Calculated properties

- CSi$_3$ (No. 156): DFT-PBE cell volume per atom 14.8 Å^3/atom
- ordered Cd$_{0.75}$Zn$_{0.25}$Se (No. 65): DFT-PBEsol cell volume per atom 21.5 Å^3/atom
- AgLiTa2S6 (Cmmm): PET-OMAD-S (machine-learned potential) cell volume per atom 19.7 Å^3/atom
- MnFePtNi$_9$ (No. 99): SevenNet-0 (machine-learned potential) cell volume per atom 11.4 Å^3/atom
- L1₁-ordered PtCu, +2% uniaxial strain along [0001]: MEAM (force field) cell volume per atom 13.9 Å^3/atom
- Mg4S3Te (P3m1): PBEsol+D3 cell volume per atom 24.8 Å^3/atom
- TiWN2 (R-3m), at 6 GPa: DFT (LDA) cell volume per atom 9.3 Å^3/atom
- monoclinic ZrO$_2$ (No. 14), +1.5% biaxial strain in the (001) plane: MACE-MPA-0 (machine-learned potential) cell volume per atom 12.5 Å^3/atom; vs measured: unstrained ZrO2 (P21/c): volume 11.88 Å³/atom (diffraction)
- LiHF2 (R-3m): PET-MAD-S 1.6+D3(BJ) (machine-learned potential) cell volume per atom 8.2 Å^3/atom
- Sb$_2$Te$_3$ (No. 166): PET-MAD-S 1.6+D3(BJ) (machine-learned potential) cell volume per atom 32.9 Å^3/atom; vs measured: volume 31.97 Å³/atom (302 K, diffraction)
- CoCu5Sn6 (P-3m1): PET-OMat-S (machine-learned potential) cell volume per atom 18.9 Å^3/atom
- ordered InP$_{0.5}$As$_{0.5}$ (No. 156), -0.5% uniaxial strain along [0001]: GFN1-xTB (tight binding) cell volume per atom 27.2 Å^3/atom